Experiment gives SnO2 (tetragonal, P42/mnm) a band gap of 3.6 eV. With GW (G0W0 from PBE), we obtain for tin(IV) oxide (P4_2/nmc) a calculated smallest direct gap of 1.530 eV. Calculations on ordered Mg0.25Cd0.75Te (Cm) (-1.2% biaxial strain in the (010) plane) with DFT-PBEsol yield a longest distance from Cd to its first shell of neighbours of 2.797 Å and a strain normal to the (010) plane of 1.293 %. Calculations on ordered CdSe0.5Te0.5 (P3m1) (-3% uniaxial strain along [1-100]) with PET-OMAD-S (machine-learned potential) yield an energy relative to the unstrained cell of 3.199 meV/atom and a uniaxial stress, positive in tension of -1.084 GPa. With DFT-r2SCAN, we obtain for tetragonal lead(II) titanate (remark: doubtful: it relaxed to a cell whose proportions differ from the given one's by over 8%) a calculated smallest direct gap of 2.931 eV. Calculations on K2MgSnF6 (potassium magnesium tin fluoride) (C2/m) with DFT-PBE yield a mean distance from the Sn site to its 6 nearest neighbours of 2.410 Å. With DFT-PBE, we obtain for Hf3N2 (hafnium nitride) (R3m) (-0.8% biaxial strain in the (10-10) plane) a lattice constant c of 23.63 Å, a density of 13.52 g/cm³, a mean distance to the nearest neighbour of 2.239 Å, a shortest distance from N to its first shell of neighbours of 2.223 Å, a longest distance from N to its first shell of neighbours of 2.322 Å and a strain normal to the (10-10) plane of 0.548 %. With DFT-PBE, we obtain for In2Ga5As7 (indium gallium arsenide) (R3m) (-1% biaxial strain in the (0001) plane) an energy relative to the unstrained cell of 2.156 meV/atom and a mean in-plane stress, positive in tension of -1.291 GPa. With r²SCAN+rVV10, we obtain for Y2ScGaN4 (R3m) a hole mass (harmonic mean over directions) of 0.648 m_e. Calculations on iridium ditelluride (C2/m) (-1% biaxial strain in the (001) plane) with DFT-r2SCAN yield a density of states within about 0.2 eV of the Fermi level of 0.199 states/eV per atom, an energy relative to the unstrained cell of 3.113 meV/atom and a mean in-plane stress, positive in tension of -2.047 GPa. With DFT-r2SCAN, we obtain for Hf3TiNb2N6 (hafnium titanium niobium nitride) (C2/m) (+3% uniaxial strain along [001]) a volume of 11.1 Å³ per atom. With DFT-PBEsol, we obtain for MoRuN2 (molybdenum ruthenium nitride) (P3m1) a formation energy of -0.01 eV per atom. With DFT-PBEsol, we obtain for ordered Sr0.5Ca0.5O (P4/mmm) an energy relative to the P-6m2 structure of -78.07 meV/atom. Measurements on unstrained SiC (R3m) find a volume of 10.34 Å³/atom (diffraction). Calculations on 4H-carborundum (+2% biaxial strain in the (11-20) plane) with DFT-PBE yield a volume of 10.9 Å³ per atom. With GW (G0W0 from PBE), we obtain for ordered WSe0.5Te1.5 (P3m1) (remark: doubtful) a calculated band gap of 1.02 eV. As measured, CoFe (phase not stated) has a saturation moment per atom of 2.4 μB (293 K). Calculations on the Co-Fe compound CoFe (R-3m) with PW91 yield a magnetic moment of 2.06 μB per atom. Calculations on GeZrO4 (P-4m2) (at 4 GPa) with SCAN yield a calculated smallest direct gap of 1.613 eV.